First-principles data

According to r²SCAN, low-pressure Mg₃BN₃ has a computed band gap of 1.8 eV.
According to HSE03, SrCaN4 (C2) (+2% uniaxial strain along [010]) has a computed band gap of 0.0 eV.
According to PBE0, Y₂C₃N₆ (C2/m, monoclinic) has a computed band gap of 4.3 eV.
According to r2SCAN+D3(BJ)-ATM, NbLaCa₂O₆ (C2/m, monoclinic) has a computed band gap of 3.5 eV.
At the optPBE-vdW level, Y₆P₃TeS₂ (C2/m, monoclinic) ([100], [010] shear strain component = +3.38%) shows a computed band gap of 0.0 eV.
According to HSE06, Zn₃Cd₂ (P-3m1, trigonal) (constrained to the Au₂Zn₃ lattice) has a computed band gap of 0.0 eV.
At the PBEsol level, Ta₂Hf₂CN₃ (P4mm, tetragonal) shows a computed band gap of 0.0 eV.
At the PBEsol level, TaGaO₄ (C2/m, monoclinic) (constrained to the InTaO₄ lattice) shows a computed band gap of 3.2 eV. In experiments on unstrained TaGaO4 (P2/c), the band gap is 4.61 eV (powder, diffuse reflectance).